Formula; Symmetry; Case; Theory; Remark; Result; experiment
GeSb₂Se₂Te₂; -; sheet; GGA-PBE; doubtful; ionization energy 5.8 eV; -
C₄Si₃Ta; P3m1; -; MACE-MPA-0 (machine-learned potential); -; bulk modulus 193 GPa; -
AlC₂Ta₃ MAX phase; -; +1.5% uniaxial strain along [0001]; GGA-PBE; -; density of states within about 0.4 eV of the Fermi level 0.177 states/eV per atom; -
Fe₂MnNi₅Pd₄; Pmm2; -1.2% biaxial strain in the (100) plane; MACE-MPA-0 (machine-learned potential); -; volume 13 Å³/atom; -
AgAsSr; P6₃/mmc; -; PBE+D3; -; volume 25 Å³/atom; volume = 24.55 Å³/atom (diffraction)
C₆HfTa₅; P3̄m1; -; PET-OMAD-S (machine-learned potential); -; "shear modulus (Hill average) 163.8 GPa; Young's modulus (Hill average) 414.4 GPa; elastic constant C11 502.2 GPa; elastic constant C12 166.5 GPa; elastic constant C13 216.5 GPa; elastic constant C33 446.7 GPa"; -
GeN₄SiZn₂; P2₁; -1.5% biaxial strain in the (001) plane; GGA-PBEsol; -; mean electron effective mass 0.27 m_e; -
CGe₅Si₅Sn; Pm; -2% uniaxial strain along [100]; GGA-PBEsol; -; "density of states within about 0.4 eV of the Fermi level 0.126 states/eV per atom; energy relative to the unstrained cell 3.186 meV/atom; uniaxial stress, positive in tension -2.440 GPa"; -
AlGa₂N₄Sc; P4̄2m; -; revPBE; without LO-TO splitting; highest zone-center phonon frequency 674 cm-1; -
O₃VY; P6₃/mmc; -; GGA-PBEsol; -; volume 12 Å³/atom; O3VY (Pnma): volume = 11.14 Å³/atom (diffraction)
CaO₄S; F4̄3m; at 1 GPa; PBEsol+D3; -; mean electron effective mass 0.71 m_e; -
Mo₃N₆Nb₂Ti; P3m1; +4.5% shear strain between [11-20] and [1-100]; r²SCAN; -; calculated band gap 0.0 eV; -